First-principles data

SnCd2Zn2Te5 in R3m; SCAN (remark: doubtful: it includes the strain energy of another functional's geometry); E_f: -0.33 eV per atom
Ti₆BSb₂ in P6̄2m; rev-vdW-DF2; E_f: -0.55 eV per atom
intermetallic Co₂NiAl₃ in P4/mmm; MACE-MPA-0 (machine-learned potential); E_f: -0.62 eV per atom
CsH₂N in P1; RPA@r2SCAN; E_f: -0.34 eV per atom; vs expt.: CsH2N (P4/nmm): formation enthalpy -118.4 kJ/mol, or -0.3068 eV/atom (powder, 298.15 K, National Bureau of Standards selected thermochemical value)
BeZn₃SeS₃ in Pmm2; r2SCAN+D3(BJ); E_f: -1.01 eV per atom
intermetallic Hf₃TiRh₂ in P4mm; r²SCAN; E_f: -0.63 eV per atom
In4GaP3As2 in R3m; r²SCAN; E_f: -0.37 eV per atom
intermetallic Fe₃Al₂Sn in P3̄m1; HSE; E_f: 0.13 eV per atom
InAlPSb in P-4m2; SCAN (remark: doubtful: it includes the strain energy of another functional's geometry); E_f: -0.28 eV per atom
Sr₃GeN₃ in R3̄; GGA-PBEsol; E_f: -0.75 eV per atom
AgTlSnF6 in P312; LDA (remark: doubtful: it includes the strain energy of another functional's geometry); E_f: -2.12 eV per atom
Ag₂SnSe₂Te in Cmc2₁; SOGGA; E_f: -0.11 eV per atom
hafnium zirconium tantalum nitride (HfZr₃Ta₄N₄) in I4mm; OFR2; E_f: -1.29 eV per atom
hafnium zirconium oxide (HfZr₃O) in Pm3̄m; TM; E_f: -1.17 eV per atom
Rb₄STe in R3̄m; PET-OMat-S (machine-learned potential); E_f: -1.00 eV per atom
strontium zinc phosphide (Sr₃Zn₂P₄) in C2/m; r²SCAN; E_f: -1.02 eV per atom
intermetallic Ta₂MoRh in P4/mmm; GGA-PBEsol; E_f: -0.33 eV per atom
NbWGe₂Si₂ in P4mm; HSE (remark: doubtful: it includes the strain energy of another functional's geometry); E_f: -0.28 eV per atom
zinc iron antimonide (ZnFeSb) in P4/nmm; GGA-PBEsol; E_f: -0.02 eV per atom
titanium aluminum indium nitride (Ti₆Al₂InN₃) in C2/m; GGA-PBEsol; E_f: -1.21 eV per atom
lanthanum chromium molybdenum oxide (La₂CrMoO₈) in C2; GGA-PBEsol; E_f: -2.69 eV per atom
Pt3Se8 in R-3; vdW-DF2; E_f: -0.13 eV per atom
Zr₂SSe₂Te in P3m1; r2SCAN+rVV10; E_f: -1.51 eV per atom
intermetallic Y₄Au₃Cd in P4/mmm; AM05; E_f: -0.72 eV per atom
intermetallic SrYAl₂ in Amm2; LDA; E_f: -0.27 eV per atom
La2MgO2 in I4/mmm; mBEEF; E_f: -2.49 eV per atom
Pb₃C₂Ge in Imm2; MS1 (remark: doubtful: it includes the strain energy of another functional's geometry); E_f: 1.17 eV per atom
BaNiCu2 in R-3m; optB86b-vdW; E_f: -0.04 eV per atom
Ag₂HgSiSeTe₃ in Cm; LDA; E_f: -0.10 eV per atom
barium hafnium oxide (Ba₆HfO₈) in Fm3̄m; r²SCAN; E_f: -3.00 eV per atom
Ca₂Ge₂Te₃Se in Pm; GGA-PBEsol; E_f: -0.86 eV per atom
Ta₂NbCN₂ in Cm; HSE (remark: doubtful: it includes the strain energy of another functional's geometry); E_f: -0.96 eV per atom